Computed values

r2SCAN meta-GGA run on Nb₂Ti₃ [I4/mmm, no. 139] finished: bulk modulus = 115 GPa [lab value: Nb2Ti3 (alloy, Im-3m): bulk modulus 127 GPa (ultrasonic pulse-echo)]
r2SCAN meta-GGA run on BiB₂O₅H [P3₁, no. 144] finished: bulk modulus = 100 GPa
r2SCAN meta-GGA run on V₃Ca₅O₁₂Cl [P6₃/m, no. 176] finished: bulk modulus = 74 GPa
r²SCAN+rVV10 run on Sn₂KI₅ [I4/mcm, no. 140] finished: bulk modulus = 14 GPa
r²SCAN+U run on Cu₂Fe₃VP₆O₂₄ [P1, no. 1] finished: bulk modulus = 126 GPa
r2SCAN meta-GGA run on Ni2PdPt2 [C2/m] finished: bulk modulus = 213 GPa
r2SCAN meta-GGA run on Ca2BiGaO6 [P21/c] finished: bulk modulus = 153 GPa
r2SCAN meta-GGA run on Rb2Au3Tl [Pmma] finished: bulk modulus = 32 GPa
r2SCAN meta-GGA run on Ni₈As [I4/mmm, no. 139] finished: bulk modulus = 208 GPa
r²SCAN+rVV10 run on GaEu₃P₃ [Cmce, no. 64] finished: bulk modulus = 58 GPa
r2SCAN meta-GGA run on Mn₆La₂SrGe₆ [I4/mmm, no. 139] finished: bulk modulus = 72 GPa
r2SCAN meta-GGA run on Zn₂Ni₄Sc₃ [C2/m, no. 12] finished: bulk modulus = 112 GPa
r²SCAN+U run on Ce(HCO₂)₃ [R3m, no. 160] finished: bulk modulus = 78 GPa
r2SCAN meta-GGA run on V₂U₂O₁₁ [P2₁/c, no. 14] finished: bulk modulus = 41 GPa
r2SCAN meta-GGA run on ZnRh₅Ta₄ [P4/mmm, no. 123] finished: bulk modulus = 238 GPa
r2SCAN meta-GGA run on Y2ZrNiCu2Al3 [Amm2] finished: bulk modulus = 101 GPa